DFT results

RPBE predicts that zirconium hafnium tantalum germanide (Zr2HfTaGe4) (space group Pmmm) has a computed band-gap energy of 0.00 eV. HSE06@PBE predicts that ordered Ge0.5Si0.5O2 (space group I-4) has a computed band-gap energy of 6.52 eV. PBE0 predicts that ordered MoSe0.5Te1.5 (space group P3m1) (+1.6% uniaxial strain along [0001], other dimensions held) (remark: doubtful: the pseudopotential, basis or grid may have caused an error) has a computed band-gap energy of 1.78 eV. hybrid DFT (HSE06) gives ABW-type AlCsSiO4 a computed band-gap energy of 6.50 eV. PBE0 predicts that ordered Si0.5Ge0.5 (space group Pnma) (+2% uniaxial strain along [010]) has a computed band-gap energy of 1.32 eV. When Si0.5Ge0.5 (alloy, amorphous) is measured, the optical gap is 1.43 eV (film, hydrogenated a-Si,Ge:H, about 50 at.% Ge, magnetron sputtered, Tauc plot). HSE06@PBE predicts that In2GaAlO6 (space group R3) has a computed band-gap energy of 3.44 eV. HSE06@PBE gives ordered GaP0.75As0.25 (space group Cm) (-3% uniaxial strain along [010]) a computed band-gap energy of 1.76 eV. In the lab, GaP0.75As0.25 (alloy, F-43m) shows a band gap of 2.12 eV (300 K, indirect, single-crystal epitaxial film, optical measurement). PBE0@PBE gives a sheet of Al4TeSe2S (+2% uniaxial strain in its plane, at right angles to a shortest lattice vector) a computed band-gap energy of 2.81 eV. HSE03 gives a freestanding sheet of tungsten diselenide (on the lattice of PtSe2) a computed band-gap energy of 0.00 eV. DFT-PBE predicts that titanium vanadium oxide (Ti3VO8) (space group Cm) (+0.5% biaxial strain in the (001) plane) (remark: doubtful: the gap is so narrow that the bands may be crossed or inverted) has a computed band-gap energy of 0.12 eV. HSE06@PBE predicts that AlB2P3 (space group Cmcm) (at 2 GPa) has a computed band-gap energy of 0.48 eV. DFT (LDA) predicts that scandium vanadium nitride (Sc2VN3) (space group P-3m1) (+2.4% uniaxial strain along [11-20]) has a computed band-gap energy of 0.00 eV. DFT-PBE gives calcium titanium tin oxide (Ca2TiSnO6) (space group Pmm2) a computed band-gap energy of 2.61 eV. HSE06@PBE predicts that rutile MgF2 (space group P42/mnm) (-2% biaxial strain in the (001) plane) has a computed band-gap energy of 9.23 eV. Experiment gives unstrained MgF2 (P42/mnm) a band gap of 12.2 eV. vdW-DF-cx predicts that ordered AlP0.75As0.25 (space group Pmm2) has a computed band-gap energy of 1.27 eV. GFN1-xTB (tight binding) predicts that zirconium tungsten molybdenum sulfide (Zr2WMoS8) (space group P3m1) (remark: doubtful: it relaxed to a cell whose proportions differ from the given one's by over 8%) has a computed band-gap energy of 0.11 eV. hybrid DFT (HSE06) gives Ni3SO6 (space group R3) (remark: not the ground state) a computed band-gap energy of 3.02 eV. hybrid DFT (HSE06) gives ordered Sc0.5In0.5N (space group P4/mmm) a computed band-gap energy of 1.03 eV. PBE0@PBE gives Al2PAs (space group R3m) (at 6 GPa) a computed band-gap energy of 2.55 eV. HSE06@PBE gives GaInSTe (space group Pmn2_1) (+3% uniaxial strain along [100]) (remark: doubtful) a computed band-gap energy of 1.19 eV. HSEsol gives cubic perovskite lead metastannate a computed band-gap energy of 2.56 eV. As measured, PbSnO3 (Fd-3m) has a band gap of 2.8 eV (powder, UV-vis diffuse reflectance). HSE06@PBE gives a freestanding sheet of gallium selenide a computed band-gap energy of 2.96 eV. HSE06@PBE predicts that NaH2AlCO5 (space group Imma) has a computed band-gap energy of 7.44 eV. DFT-PBEsol predicts that palladium(II) selenide (space group P4_2/m) (-1.2% uniaxial strain along [110]) has a computed band-gap energy of 0.00 eV. As measured, unstrained PdSe (P42/m) has a band gap of 0.2 eV (thermal gap).